DFT results

1. Pt$_{8}$GeSi$_{7}$ (Pm), +3% biaxial strain in the (100) plane: PBEsol length of lattice vector a 5.454 Å, lattice parameter b 7.456 Å, unit-cell parameter c 6.112 Å, mass per unit volume 12.22 g/cm^3, average nearest-neighbor distance 2.426 Å, minimum first-shell coordination distance d$_{min}$ of Pt 2.406 Å
2. BaSrPb$_{2}$O$_{6}$ (P4/mmm): PBEsol cell volume per atom 15 Å³ per atom
3. Cd2Zn3S3Se2 (R3m): r2SCAN directional harmonic mean hole mass ⟨1/m$_{h}$*⟩⁻¹ 0.423 m0
4. wurtzite InAs (P63mc), +2.4% biaxial strain in the (11-20) plane, other dimensions held: GFN1-xTB (tight binding) strain energy E$_{s}$ 11.47 meV per atom, ⟨σ$_{∥}$⟩ (tension positive) 2.574 GPa
5. MgZn$_{4}$O$_{5}$ (I$\bar{4}$m2), -4.5% biaxial strain in the (100) plane: SevenNet-0 (machine-learned potential) strain energy E$_{s}$ 30.66 meV per atom, ⟨σ$_{∥}$⟩ (tension positive) -8.592 GPa
6. HfTi$_{3}$O$_{8}$ (Cmmm), -1% uniaxial strain along [100]: GFN1-xTB (tight binding) directional harmonic mean hole mass ⟨1/m$_{h}$*⟩⁻¹ 0.792 m0, strain energy E$_{s}$ 0.841 meV per atom, σ$_{uniaxial}$ (tensile > 0) -2.742 GPa
7. TaIr$_{2}$Ag (Fm$\bar{3}$m): RPBE ΔH$_{f}$ -0.2 eV per atom
8. Bi$_{2}$Al$_{4}$O$_{9}$ (Pbam): PBEsol length of lattice vector a 7.692 Å, lattice parameter b 8.151 Å, unit-cell parameter c 5.709 Å, mass per unit volume 6.216 g/cm^3, average nearest-neighbor distance 1.858 Å, minimum first-shell coordination distance d$_{min}$ of O 1.746 Å; vs measured: a = 7.712, b = 8.112, c = 5.708 Å (diffraction, on the paper's own axes), density 6.22 g/cm³
9. CdZn$_{5}$S$_{6}$ (P3m1): PBE cell volume per atom 21 Å³ per atom
10. In2GaAlSe6 (R3): PBE+D3 (remark: without LO-TO splitting) highest optical phonon frequency at Γ 264 1/cm
11. hexagonal NiSe (P6$_{3}$/mmc), at 5 GPa: SCAN N(E) within ~0.2 eV of E$_{F}$ 0.596 states/eV per atom, average electron speed at the Fermi level 4.317 10⁵ m/s
12. Tl$_{2}$ClBr (R$\bar{3}$m): PBEsol ΔH$_{f}$ -0.9 eV per atom
13. Li$_{2}$Au (I4/mcm): LDA cell volume per atom 17 Å³ per atom
14. Ni$_{3}$TeO$_{6}$ (R3), spins ferromagnetic: PBE highest spin magnetic moment among all atomic sites 1.690 μ_B; vs measured: Ni3TeO6 (R3): ordered moment 1.93 μB (for Ni, 1.5 K, neutron powder diffraction)
15. calcite-type GaBO$_{3}$ (R$\bar{3}$c), +2.4% biaxial strain in the (0001) plane, other dimensions held: LDA calculated min. direct gap 3.432 eV
16. Al$_{2}$CS (P3m1): PBEsol K$_{0}$ 97 GPa
17. In$_{2}$Ge$_{4}$O$_{11}$ (P$\bar{1}$): r²SCAN+rVV10 (remark: doubtful: it includes the strain energy of another functional's geometry) ΔH$_{f}$ -1.7 eV per atom
18. GaSc2B3Sb6 (P3m1): PET-MAD-S 1.6 (machine-learned potential) ΔH$_{f}$ 0.1 eV per atom
19. YLaAl2O6 (P-3m1): SevenNet-0+D3(BJ) (machine-learned potential) K$_{0}$ 162 GPa
20. SiGe (R3m), +0.8% biaxial strain in the (0001) plane: PET-MAD-S 1.6 (machine-learned potential) cell volume per atom 22 Å³ per atom
21. Sn$_{5}$O$_{6}$ (P2$_{1}$/c), +2.4% uniaxial strain along [001]: PBE0 calculated min. direct gap 3.210 eV
22. Al$_{3}$As$_{2}$Sb (Pm): MACE-MPA-0+D3(BJ) (machine-learned potential) K$_{0}$ 77 GPa
23. Sr$_{2}$PbSnO$_{6}$ (I4/m): SevenNet-0 (machine-learned potential) lowest optical phonon frequency at Γ (imaginary shown as negative) -108.7 1/cm
24. HfWO5 (C2): r2SCAN ΔH$_{f}$ -2.9 eV per atom